Computed values

Calculations on GeSi [#51] (+1.8% shear, axes [010] and [100]) with GGA-PBE yield a mean NN distance of 2.406 Å, a minimum distance from Ge to its nearest neighbors of 2.426 Å and a longest Ge–X distance (X = first-shell neighbor) of 2.467 Å. Calculations on griceite (FLi) with GGA-PBE yield an average ε∞ of 2.050, an orientationally averaged refractive index in the long-wavelength limit of 1.432 and a double refraction (ne − no) of 0.000. Experiment gives it an electronic permittivity of 1.92 (rocksalt, long-wavelength electronic) and a refractive index of 1.39 (visible spectrum). With GGA-PBE, we obtain for a sheet of MgP2TiS6 (remark: not the ground state) a magnetization M of 0.2 μ_B/atom. Calculations on CrH3K [#221] with GGA-PBEsol (remark: doubtful) yield a near-Fermi-level density of states (DOS, window half-width ≈ 0.2 eV) of 0.121 states/eV per atom and a spin polarization near the Fermi level of 92.07 %. Calculations on Ce [#194] with GGA-PBEsol (remark: doubtful) yield a volume per atom of 24 A^3/atom. Measurements on Ce (Fm-3m) find a volume of 34.37 Å³/atom (diffraction). Calculations on Al2GaInO6 [#146] with GGA-PBE yield a direction-averaged hole mass mh (harmonic mean) of 1.771 mₑ. With GGA-PBEsol, we obtain for NiSi2Ti [#123] (+3% strain along [001], no Poisson relaxation) a mean NN distance of 2.607 Å, a minimum distance from Ti to its nearest neighbors of 2.607 Å and a longest Ti–X distance (X = first-shell neighbor) of 2.668 Å. Calculations on Ca2O6SnTi [#123] with SCAN yield an enthalpy of formation of -2.9 eV atom⁻¹.